{"formula": "Sr2BeO3", "sg": "C2/c", "xc": "diffusion Monte Carlo on cohesion (with LDA's fixed nodes, against r2SCAN)", "DMC correction to the cohesive energy [eV per atom]": -0.12}
{"formula": "CeCsMnO3", "sg": "Cmcm", "xc": "r2SCAN+U", "remark": "not an altermagnet", "current spin polarization along the optimal direction [%]": 0.00, "largest altermagnetic band splitting [eV]": 0.00, "mean altermagnetic spin-splitting energy ⟨ΔE⟩ [eV]": 0.000}
{"formula": "Al2As2O7Sr", "sg": "R-3", "xc": "diffusion Monte Carlo on cohesion (with LDA's fixed nodes)", "DMC cohesive energy [eV per atom]": 5.44}
{"formula": "CoMn6Ru", "sg": "Cmmm", "xc": "r²SCAN", "largest atomic magnetic moment [μB]": 3.64, "saturation magnetisation μ_0M_s [T]": 0.96, "magnitude of the spin polarisation P at the Fermi energy [%]": 3, "min(E_non-FM) − EFM [meV per magnetic atom]": -286}
{"formula": "Mg4Nb2O9", "sg": "P-3c1", "xc": "r²SCAN", "volume [Å³ per atom]": 10.8, "experimental value": "volume 10.79 Å³/atom (diffraction)"}
{"formula": "Ni4Sb12Sn", "sg": "Im-3", "xc": "r²SCAN", "volume [Å³ per atom]": 23.3}
{"formula": "B1 AsHo", "xc": "r²SCAN", "remark": "4f levels left out", "calculated E_gap [eV]": 0.00}
{"formula": "GeMnRh", "sg": "Ima2", "xc": "r²SCAN", "largest atomic magnetic moment [μB]": 3.93, "magnitude of the spin polarisation P at the Fermi energy [%]": 36, "min(E_non-FM) − EFM [meV per magnetic atom]": 51}
{"formula": "BaZnO2", "sg": "P3121", "xc": "the RPA on the bulk modulus (on r2SCAN's orbitals)", "bulk modulus in the random-phase approximation [GPa]": 97}
{"formula": "Li5NbO5", "sg": "C2/m", "xc": "r²SCAN", "high-frequency dielectric constant ε∞ (r2SCAN)": 3.60}
{"formula": "Ni2O5S", "sg": "I4_1/amd", "xc": "r2SCAN+U", "bulk modulus B0 [GPa]": 142}
{"formula": "MnS", "sg": "P6_3/mmc", "xc": "r²SCAN", "calculated E_gap [eV]": 1.12}
{"formula": "Ca2N2Zn", "sg": "I4/mmm", "xc": "r²SCAN", "elastic shear modulus [GPa]": 49, "E [GPa]": 124}
{"formula": "AsCuGeSe", "sg": "R3m", "xc": "r²SCAN", "ρ [g/cm³]": 5.54, "ΔE vs. competing phases [meV atom⁻¹]": -4, "cohesion energy [eV per atom]": 3.48, "electronic DOS g(EF) [per eV per atom]": 0.12}
{"formula": "BaHf(PO4)2", "sg": "C2/m", "xc": "r2SCAN+rVV10", "ρ [g/cm³]": 4.80, "ΔE vs. competing phases [meV atom⁻¹]": -13, "cohesion energy [eV per atom]": 6.37}
{"formula": "H2KO2Rb", "sg": "P2_1", "xc": "HSE", "calculated min. direct gap [eV]": 5.55}